DFT results

Within rMS-RPBEl, a neutral Mn-site vacancy in trigonal Bi₂CaMn₂ [P3̄m1, trigonal] (30 atoms per supercell) (remark: doubtful: the moment doesn't fit the electron count, so bands are partly filled on this k-mesh) is found to have a net spin magnetisation per cell of 4.871 μB and a maximum spin magnetic moment on a single atom of 4.241 μB.
tetragonal Ni₂Sb₂Sm [P4/nmm, tetragonal] was studied in SevenNet-l3i5 (machine-learned potential) (remark: not the ground state), where its V/N equals 19.8 A^3/atom.
Within DFT-HSE06, a neutral Ga-on-Ag antisite in Ag2InGaTe4 [I-42m] (32-atom cell, from the pure elements) (remark: doubtful: it includes the strain energy of another functional's geometry) is found to have an energy of formation of 1.42 eV.
Within DFT (LDA), Hf10NiPd [C2/m] (remark: doubtful: it includes the strain energy of another functional's geometry) is found to have an enthalpy of mixing ΔH_mix from the Cmmm end members Hf₅Pd and Hf₅Ni of 8.586 meV atom⁻¹.
trigonal Br₃FrRb₂(101̄0) [P3̄m1, trigonal] (film thickness 17.1 Å) was studied in DFT-r2SCAN, where its theoretical lowest direct band-gap energy E_dir equals 3.583 eV.
When AuKSe (Cmcm) is measured, the volume is 29.27 Å³/atom (diffraction). Within DFT-PBEsol, orthorhombic AuKSe [Cmcm, orthorhombic] is found to have a V/N of 29.2 A^3/atom.
Within DFT-HSE06, S substituting for As (8-fold site) in Nb4Rh5As5 [I-4] (1 in 15) (remark: doubtful: it includes the strain energy of another functional's geometry) is found to have a substitution energy of 1.00 eV.
monoclinic AlNi₅Pt₆ [C2/m, monoclinic] was studied in BEEF-vdW, where its density of states within about 0.4 eV of the Fermi energy equals 1.240 states/eV per atom, its spin polarisation in the vicinity of the Fermi level equals -37.07 % and its maximum spin magnetic moment on a single atom equals 0.643 μB.
Within vdW-DF-cx, orthorhombic Hf₅Ru₆Ta [Immm, orthorhombic] is found to have a density of states within about 0.4 eV of the Fermi energy of 0.487 states/eV per atom.
Within HSEsol, rhombohedral ordered MgSe₀.₂₅Te₀.₇₅(112̄0) [R3m, rhombohedral] (film thickness 6.7 Å) is found to have a theoretical lowest direct band-gap energy E_dir of 3.100 eV.
trigonal C₄HfSi₂Ta [P3m1, trigonal] was studied in DFT-PBEsol, where its second-order elastic constant C33 equals 374.7 GPa, its second-order elastic constant C44 equals 23.75 GPa, its νH equals 0.359, its longitudinal sound velocity vl (polycrystalline) equals 5.949 km/s, its transverse wave speed cT in a polycrystalline solid equals 2.787 km/s and its θD from the mean sound velocity equals 402.3 K.
Within DFT-PBEsol, orthorhombic BaCuSbSn(100) [Cmcm, orthorhombic] (film thickness 11.8 Å) is found to have a density of states within about 0.2 eV of the Fermi energy of 0.524 states/eV per atom.